Benchmark for C2H4N8O2Zn (C2/c)

Volume. Calculations give 9.71 Å³/atom with r2SCAN+rVV10. In the lab it is 10.14 Å³/atom (153 K, diffraction).